Calculated properties

crystal	symmetry	system	functional	remark	result	lab value
C₇Hf₅Zr₂	I4/mmm, No. 139	-	PET-OMAD-S (machine-learned potential)	-	ΔEf -0.99 eV atom⁻¹	-
Al₂GaN₃	P3m1, No. 156	+3% [0001] uniaxial strain, lateral dimensions fixed	DFT (PBE)	doubtful	directional harmonic mean hole mass ⟨1/mh*⟩⁻¹ 0.532 m0	-
siderite (FeCO3)	R-3c	no spin	DFT (r2SCAN)	doubtful: it includes the strain energy of another functional's geometry	total energy with respect to the ferromagnetically initialised solution 868.3 meV per Fe atom	-
Co3Cu2	P3m1	+2% biaxial strain in the (0001) plane	DFT (PBE)	-	net magnetization 0.96 μ_B/atom	-
wurtzite carborundum	-	(112̄0)-plane biaxial strain: +1%	MACE-MPA-0 (machine-learned potential)	-	lowest optical-branch frequency at the BZ center (negative for an imaginary mode) 259.1 1/cm	-
Al₃AsPSb	P3m1, No. 156	-	DFT (PBEsol)	-	conduction-band effective mass 0.33 m0	-
D022 titanium trialuminide	-	-	DFT (PBE)	without LO-TO splitting	maximum zone-center phonon frequency (no LO-TO splitting) 342 1/cm	-
GeNi₂Pd₂Si	P6̄m2, No. 187	-	MACE-MPA-0 (machine-learned potential)	without LO-TO splitting	maximum zone-center phonon frequency (no LO-TO splitting) 296 1/cm	-
AsFe₄Sb	P4mm, No. 99	(110)-plane biaxial strain: -2.4%	DFT (PBEsol)	-	net magnetization 1.16 μ_B/atom	-
GaIn₃Se₄	P3m1, No. 156	+2% axial strain in the [112̄0] direction	SevenNet-l3i5+D3(BJ) (machine-learned potential)	-	strain-induced change in total energy 1.554 meV per atom; σ (uniaxial, tension positive) 0.866 GPa	-
MgO₂Sn	Pmm2, No. 25	Pmm2 ordering, 67% unlike pairs	PBE+D3(BJ)	-	energy relative to the Imma ordering 11.90 meV per atom	-
kyanite (Al₂O₅Si)	-	-	hybrid DFT (HSE06)	-	theoretical minimum direct band gap 7.869 eV	band gap 9.4 eV (kyanite, 300 K, normal-incidence specular reflectance)
HfTi3Si8	C222	-3.6% biaxial strain in the (001) plane	DFT (PBE)	-	D(E) averaged from about 0.4 eV below to about 0.4 eV above EF 0.334 states/eV per atom; average in-plane stress (tensile positive) -17.98 GPa	-
zinc-blende InAs	F-43m	-2% biaxial strain in the (001) plane	hybrid DFT (HSE06)	-	theoretical minimum direct band gap 0.472 eV	unstrained InAs (F-43m): band gap 0.41 eV (12 K, photoluminescence)
MoSTe	R3m, No. 160	+2% axial strain in the [11̄00] direction	optB86b-vdW	-	strain-induced change in total energy 3.876 meV per atom; σ (uniaxial, tension positive) 2.976 GPa	-
GeSi₃	R3m, No. 160	+4.5% biaxial (0001) strain at constant perpendicular cell length	DFT (PBE)	-	lowest optical-branch frequency at the BZ center (negative for an imaginary mode) 97.36 1/cm	-
Ga₂In₂Sr	Imm2, No. 44	lattice fixed to that of SrGa₂Al₂	DFT (LDA)	-	D(E) averaged from about 0.2 eV below to about 0.2 eV above EF 0.206 states/eV per atom	-
NaAg3Li4S4	P-43m	+2% biaxial strain in the (001) plane, other dimensions held	DFT (PBE)	-	theoretical minimum direct band gap 0.954 eV	-
As₄Mg₃Pd₃	P4̄3m, No. 215	+0.8% axial strain in the [111] direction	MACE-MPA-0 (machine-learned potential)	-	strain-induced change in total energy -0.283 meV per atom; σ (uniaxial, tension positive) -0.447 GPa	-
Ge₂O₈SiSn	P3, No. 143	at p = 10 GPa	DFT (PBE)	-	directional harmonic mean hole mass ⟨1/mh*⟩⁻¹ 1.775 m0	-
GaInO₃	R3̄, No. 148	[11̄00], [112̄0] shear strain component = +2.25%	DFT (PBE)	-	average nearest-neighbor distance 2.006 Å; shortest Ga–neighbor distance in the first coordination shell 1.969 Å; largest Ga–ligand distance in the first coordination shell 2.106 Å	-
cubic perovskite barium metatitanate	-	+2.4% biaxial (111) strain at constant perpendicular cell length	GW (G0W0 from PBEsol)	-	theoretical minimum direct band gap 2.955 eV	unstrained BaTiO3 (Pm-3m): band gap 3.41 eV (thermal gap from high-temperature equilibrium conductivity (above 600 C), conductivity minimum vs PO2)
beta-trigermanium tetranitride	-	-	r2SCAN+D3(BJ)	doubtful	directional harmonic mean hole mass ⟨1/mh*⟩⁻¹ 6.527 m0	-
Hf₂NbO₈Zr	Pmm2, No. 25	-	DFT (PBEsol)	-	cell length a 3.556 Å; cell parameter along the b axis 3.556 Å; cell length c 10.19 Å; mass density 8.623 g/cc; average nearest-neighbor distance 2.057 Å; shortest Zr–neighbor distance in the first coordination shell 2.070 Å	-
CsKO	F4̄3m, No. 216	(111)-plane biaxial strain: +0.8%	DFT (PBE)	-	volume per atom 27.2 Å^3/atom	-
NbS₄W	-	two-dimensional crystal	PW91+SOC	-	workfunction 5.92 eV	-
AlAsCd₃Ni₃	Pmm2, No. 25	-	DFT (LDA)	-	D(E) averaged from about 0.2 eV below to about 0.2 eV above EF 0.374 states/eV per atom	-
In3GaTe4	I422	-	PET-MAD-S 1.6 (machine-learned potential)	without LO-TO splitting	maximum zone-center phonon frequency (no LO-TO splitting) 184 1/cm	-
SnGeSe2	Pmn21	-	rev-vdW-DF2	-	volume per atom 25.3 Å^3/atom	-
AgInCuSn	Pm	-	PBEsol+D3(BJ)	-	theoretical electronic band gap 0.00 eV	-
NbNCl	Pmn21	-	TPSS	-	D(E) averaged from about 0.2 eV below to about 0.2 eV above EF 0.371 states/eV per atom	-
BaO₆PbSn₂	Amm2, No. 38	-	DFT (PBEsol)	-	conduction-band effective mass 0.23 m0	-